Computed values

the RPA on formation and cohesion (on PBEsol's orbitals) predicts that CuAu-ordered InCuS2 (P-4m2) has an E_coh (RPA) of 3.34 eV/atom and a ΔE_f^RPA of -0.61 eV/atom. In the lab, InCuS2 (I-42d) shows a formation enthalpy of -222 kJ/mol, or -0.574 eV per atom (give or take 0.034, from 902 to 1,110 K, by Knudsen-cell mass spectrometry).
DFT-r2SCAN predicts that Nowotny–Juza ZnLiAs has an atomic volume of 17.2 Å^3/atom.